At the DFT-r2SCAN level, HfIrSi (No. 62) shows a volume of 15.7 Å³/atom. According to PET-OMat-S (machine-learned potential), BCNi2 (No. 38) (superlattice, 3/3 stacking) has a volume of 8.2 Å³/atom. According to SevenNet-0 (machine-learned potential), AuAlZn (P4/nmm) (1 + 1 superlattice) has a volume of 18.9 Å³/atom. At the SG4 level, HfTaSi (Pnma) shows a volume of 17.2 Å³/atom. At the DFT-r2SCAN level, CuInSSe (No. 25) (superlattice, 3/3 stacking) shows a volume of 22.8 Å³/atom. At the r²SCAN+rVV10 level, Ge4SSeTe2 (No. 6) (superlattice, 1/1 stacking) shows a volume of 26.3 Å³/atom. According to BEEF-vdW, SrLaCo (Cmcm) has a volume of 32.8 Å³/atom. As measured, SnO2 (P42/mnm) has a volume of 11.92 Å³/atom (diffraction). At the DFT-r2SCAN level, tin dioxide (No. 137) shows a volume of 11.4 Å³/atom.